Formula, Symmetry, Case, Theory, Remark, Result, lab value
NbCoPb, F-43m, +4.5% biaxial strain in the (110) plane, PET-OMAD-S (machine-learned potential), without LO-TO splitting, top optical phonon 229 cm⁻¹, -
HfZrMo2C4, C2/m, -0.8% equibiaxial strain in (001), PBEsol, -, longest distance from Mo to its first shell of neighbours 2.256 Å; strain normal to the (001) plane 0.696 %, -
Nb4VC2N3, P-6m2, -, PBEsol, -, lattice constant a 2.937 Å; lattice constant c 14.00 Å; density 7.757 g/cm³; mean distance to the nearest neighbour 2.180 Å; shortest distance from C to its first shell of neighbours 2.135 Å; longest distance from C to its first shell of neighbours 2.204 Å, -
geikielite (MgTiO3), -, at p = 2.5 GPa, rigid-ion Morse (force field), -, lowest optical phonon at the zone centre (negative if imaginary) 223.1 cm⁻¹, -
ZrTaPtZn, P4mm, -, PBE, -, energy of formation -0.3 eV per atom, -
KEuPt2As2, P-3m1, -, PET-OMat-S (machine-learned potential), -, bulk modulus 50 GPa, -
CsCl-type MgSc, -, -, LAK, -, computed band gap 0.0 eV, -
ZrTiO4, I-4m2, -1.5% uniaxial strain along [001], GW (G0W0@PBEsol), -, computed smallest direct gap 4.096 eV, "unstrained ZrTiO4 (alloy, Pbcn): band gap 3.65 eV (diffuse reflectance at room temperature)"
PdNi, P-3m1, -, PBE, -, net moment 0.5 μB per atom, -
Mn3Rh2O8, Cmce, -, PBE+U, -, net moment 0.8 μB per atom, -
Zr2SeTe3, Pm, -, SCAN, doubtful: it includes the strain energy of another functional's geometry, energy of formation -1.1 eV per atom, -
In5ScN6, P31m, -, PET-OMat-S (machine-learned potential), -, lowest optical phonon at the zone centre (negative if imaginary) 94.72 cm⁻¹, -
Ga4AlPSb4, Cm, -, PET-MAD-S 1.6 (machine-learned potential), without LO-TO splitting, top optical phonon 331 cm⁻¹, -
CdHgI4, P-4m2, -, PBE+D3, without LO-TO splitting, top optical phonon 164 cm⁻¹, -
SnSiO4, I41md, uniaxial [001] strain of +1%, PBE+D3(BJ), -, hole mass (harmonic mean over directions) 1.448 m_e, -
Ti2CSi, Pmmn, at p = 3 GPa, AM05, -, density of states within about 0.2 eV of the Fermi level 0.377 states/eV per atom, -
CoCu, R-3m, uniaxial [11-20] strain of -0.75%, PBE, -, net moment 0.8 μB per atom, -
Sr2HfTiO6, P4/mmm, -1.5% equibiaxial strain in (100), CHGNet 0.3.0 (machine-learned potential), -, volume 13 Å³ per atom, -
InAlSe3, R-3, -, r²SCAN, -, computed smallest direct gap 0.873 eV, -
InAlPSb, Pmm2, -, r²SCAN, -, lowest optical phonon at the zone centre (negative if imaginary) 72.57 cm⁻¹, -
Ni3In2S2 shandite, -, -, HSEsol, -, computed band gap 0.0 eV, -
Ru2MoSi6, Immm, -, PET-OMat-S (machine-learned potential), -, shear modulus (Hill average) 65.90 GPa; Young's modulus (Hill average) 175.8 GPa; Poisson's ratio (Hill average) 0.334; longitudinal speed of sound in a polycrystal 6.429 km/s; transverse speed of sound in a polycrystal 3.210 km/s; elastic Debye temperature 450.7 K, -
Co3S4, Fd-3m, -, RPBE, -, density of states within about 0.4 eV of the Fermi level 0.731 states/eV per atom, -
Sr2HfZrO6, P4/mcc, -0.75% equibiaxial strain in (001), PBE, -, strain normal to the (001) plane 0.394 %, -